At the r2SCAN+rVV10 level, orthorhombic BaSrMgP₂ (Cmc2₁) (temperature: 600 K) shows a lattice thermal conductivity (a) of 2.2 W/(m K), a lattice thermal conductivity (b) of 1.2 W/(m K) and a lattice thermal conductivity (c) of 1.5 W/(m K).
According to r²SCAN, shandite Co₃InSnS₂ has a Frohlich mass (hole) of 1.0 m_e and a Frohlich mass (electron) of 3.1 m_e.
According to r2SCAN+rVV10, tetragonal ordered SrSe₀.₂₅S₀.₇₅ (P4/mmm) (remark: without LO-TO splitting) has a top optical phonon of 247 cm-1.
According to r2SCAN+SOC, electron transport in rhombohedral MgSnTe₂ (R3̄m) (remark: The undoped crystal's own electrons and holes change the coefficient by 10 μV/K or more up to 10²⁰ per cm³ at 300 K, up to 10²⁰ at 600 K and up to 10²⁰ at 900 K, and the second set's often at heavier doping and lower temperature too. Those values hang on the overlap, and on giving electrons and holes the same relaxation time. r2SCAN can close a real gap. HSE06 gives these bands no gap) has a highest power factor over relaxation time (with a coefficient of at least 100 microvolt per K, 300 K) of 11 ×10¹⁰ W/(m K² s).
Experiment gives CaCl2·6H2O (P321) a refractive index of 1.55 (at 589 nm, in the basal plane, grain immersion in white light). At the r2SCAN and r2SCAN+rVV10 level, trigonal CaCl₂·6H₂O (P321) shows an electronic permittivity of 2.44, an ionic permittivity of 4.32, a refractive index of 1.56, a birefringence of 0.051, a reflectance below the gap of 0.048 and an electronic polarisability of 15.6 Å³ per formula unit.
At the r2SCAN+SOC level, electron transport in trigonal PtSeS (P3m1) (remark: The undoped crystal's own electrons and holes change the coefficient by 10 μV/K or more up to 10¹⁸ per cm³ at 300 K, up to 10¹⁹ at 600 K and up to 10²⁰ at 900 K, and the second set's often at heavier doping and lower temperature too. Those values hang on the gap, and on giving electrons and holes the same relaxation time. r2SCAN usually makes a gap too narrow. HSE06 gives these bands a gap of 0.58 eV) shows a highest power factor over relaxation time (300 K) of 46 ×10¹⁰ W/(m K² s), a highest power factor over relaxation time (600 K) of 120 ×10¹⁰ W/(m K² s) and a highest power factor over relaxation time (900 K) of 180 ×10¹⁰ W/(m K² s).
According to PBEsol+SOC, Sr2PdAu3Al4 (P-4m2) has a resistivity rise at 300 K of 0.35 % per K, a resistivity at 77 K of 5.9 μΩ cm, a resistivity of 8nm wire along best of three axes at 300 K of 36 μΩ cm, a current weighted mean free path at 300 K of 5.3 nm, a Drude lifetime at 300 K of 8.4 fs and an electronic thermal conductivity by Wiedemann Franz at 300 K of 24 W/(m K).
At the r2SCAN+rVV10 and r2SCAN level, tetragonal SrAl₂Cl₈ (strontium tetrachloroaluminate) (I4₁/acd) shows an electron Frohlich coupling of 2.52, an electron polaron binding of 71 meV, an electron polaron mass of 0.74 m_e, a hole Frohlich coupling of 12.9 and a mean longitudinal polar phonon of 27 meV.
At the r²SCAN level, tetragonal Ag₂ScInS₄ (I4̄) shows a static permittivity of 9.1.
At the r2SCAN+rVV10 level, tetragonal Zn₂GeTe₄ (I4̄2m) (temperature: 600 K) shows a lattice thermal conductivity of 2.1 W/(m K), an isotopically pure lattice thermal conductivity of 2.1 W/(m K), a lattice thermal conductivity in 100 nm grains of 1.4 W/(m K), a lattice thermal diffusivity of 1.5 mm²/s, an isochoric heat capacity of 1.36 MJ/(m³ K) and a heat capacity weighted anharmonic linewidth percent of frequency of 3.0.
According to r²SCAN, tetragonal BaMg₄In₈ (I4/mmm) has a phonon-limited resistivity at 300 K of 19.0 μΩ cm.
At the r2SCAN+SOC level, GaAl4P5 (Imm2) shows a undoped conductivity over relaxation time (900 K) of 0.00010 ×10¹⁸ per Ω m s.
At the r²SCAN level, GaAl2P3 (Cc) shows a highest phonon frequency of 484 cm-1, a highest longitudinal phonon frequency at gamma of 484 cm-1, a mean phonon frequency of 289 cm-1, a Debye temperature of the mean phonon frequency of 555 K, a widest phonon gap of 27 cm-1 and a zero point energy of 53.8 meV/atom.
According to r²SCAN, chalcopyrite-type zinc silicon phosphide has a largest shear thickness coupling k2 of 0.0 %, a largest clamped film e31f of 0.10 C/m² and a largest harvesting figure of 0.1 GPa.
According to r²SCAN, cation-ordered wurtzite Zn₃WN₄ (temperature: 300 K) has a lattice thermal conductivity (a) of 37 W/(m K), a lattice thermal conductivity (b) of 33 W/(m K) and a lattice thermal conductivity (c) of 41 W/(m K).
At the r2SCAN+rVV10 level, rhombohedral CdAlSbS (R3m) (temperature: 600 K) shows a lattice thermal conductivity (a) of 4.4 W/(m K), a lattice thermal conductivity (b) of 4.4 W/(m K) and a lattice thermal conductivity (c) of 3.7 W/(m K).